* Pd2WTi3 (space group Cmmm, No. 65): r²SCAN (remark: without LO-TO splitting) maximum zone-center phonon frequency (no LO-TO splitting) 261 cm⁻¹
* Ga3AlSe6 (space group Cm, No. 8): GGA-PBEsol average electronic part of the relative permittivity 6.034, n_avg (long-wavelength limit, mean over directions) 2.457
* Ga2Cu2SeS3 (space group C2, No. 5): r²SCAN atomic volume 19.3 Å^3/atom
* MnW3 (space group Cmmm, No. 65): r²SCAN-L (remark: doubtful: it includes the strain energy of another functional's geometry) E_f 0.05 eV atom⁻¹
* Co2NiGe2 (space group P3m1, No. 156): OFR2 atomic volume 12.5 Å^3/atom
* TaCuO3 (space group C2/m, No. 12): r²SCAN unit cell dimension a 9.524 angstrom, lattice parameter b 8.534 angstrom, unit-cell parameter c 6.763 angstrom, theoretical density 7.069 g/cc, mean nearest-neighbor separation 1.845 angstrom, cell angle beta (conventional cell) 90.19 degrees
* Sn3PO4F3 (space group P1, No. 1), with the lattice vectors of Ge3PO4F3: GGA-PBEsol (remark: without LO-TO splitting) maximum zone-center phonon frequency (no LO-TO splitting) 1037 cm⁻¹ [measured: unstrained Sn3PO4F3 (R3): highest zone-centre phonon 1058 cm⁻¹ (powder, FTIR absorption in KBr)]
* Pt2ZrS2Se4 (space group P3m1, No. 156), applied [11-20]–[1-100] shear of +3%: DFT-LDA DOS within ~0.2 eV of EF 0.135 states/eV per atom
* Ga2BP3 (space group I-4m2, No. 119), with the lattice vectors of Al2BP3: GGA-PBEsol computed electronic band gap 0.59 eV
* W2O2IBr3 (space group P1): TM (remark: doubtful: it includes the strain energy of another functional's geometry) E_f -1.09 eV atom⁻¹
* Hf2PdPt3Au2 (space group C222): PET-OMAD-S (machine-learned potential) shear sound speed (polycrystalline) 2.144 km/s, ΘD (elastic) 281.9 K
* PdLi2H4 (space group I4/mmm, No. 139): HSE atomic volume 9.3 Å^3/atom
* TaAlSn2O6 (space group R-3, No. 148): r²SCAN E_f -2.31 eV atom⁻¹
* GaAl3P2Bi2 (space group R3m, No. 160): r²SCAN E_f -0.20 eV atom⁻¹
* TiCr2SiC4 (space group P3m1): BEEF-vdW DOS within ~0.2 eV of EF 0.390 states/eV per atom
* InRuAs (space group P-62m), on the lattice of MgRuAs: SCAN DOS within ~0.2 eV of EF 0.559 states/eV per atom
* TaB4 (space group P6_3/mmc, No. 194): SCAN E_f -0.21 eV atom⁻¹
* MgCu2O4 (space group I4_1/amd, No. 141): B3LYP+SOC computed smallest valence-to-conduction band gap at the same k-point 2.963 eV
* NaRbSe (space group P4/nmm, No. 129): DFT-LDA (remark: doubtful: it includes the strain energy of another functional's geometry) E_f -1.12 eV atom⁻¹
* TiZrHfTe6 (space group P312, No. 149): r²SCAN+D3(BJ) atomic volume 29.5 Å^3/atom
* alpha-SnSe (space group Pnma): r²SCAN+rVV10 longest Se bond length in the first coordination shell 2.771 angstrom
* VZnAgS4 (space group I-4, No. 82): PBEsol+U computed electronic band gap 0.49 eV
* InGa2AlP4 (space group P3m1): HSE E_f -0.49 eV atom⁻¹
* L10 PtCo (space group P4/mmm, No. 123), +2.4% [110] uniaxial strain: BLYP net spin moment 1.14 μ_B/atom [measured: unstrained PtCo (P4/mmm): net moment 1.2 μB/atom]
* VCuN2 (space group R-3m, No. 166): DFT-LDA DOS within ~0.2 eV of EF 0.447 states/eV per atom, average band velocity magnitude at EF 2.330 10⁵ m/s
* GaIn5P5As (space group Pmm2, No. 25): GGA-PBEsol atomic volume 24.9 Å^3/atom
* NiCo3Ta2 (space group R-3m, No. 166): DFT-LDA (remark: doubtful: it includes the strain energy of another functional's geometry) E_f -0.29 eV atom⁻¹
* ZrCo2Ge2 (space group I4/mmm, No. 139), -1.6% (110) biaxial strain: r²SCAN DOS within ~0.2 eV of EF 0.546 states/eV per atom, strain energy per atom 8.332 meV atom⁻¹, avg. in-plane stress (+ = tension) -5.981 GPa
* Mg2SeCl2 (space group P-3m1, No. 164): rev-vdW-DF2 (remark: doubtful) me* 0.29 mₑ
* SnCd2SiP4 (space group I-4, No. 82): GGA-PBEsol atomic volume 23.0 Å^3/atom
* MnCu4In (space group F-43m), +3% uniaxial strain along [110]: r²SCAN atomic volume 13.9 Å^3/atom
* In3GaP3As (space group Pm): HSE computed electronic band gap 1.19 eV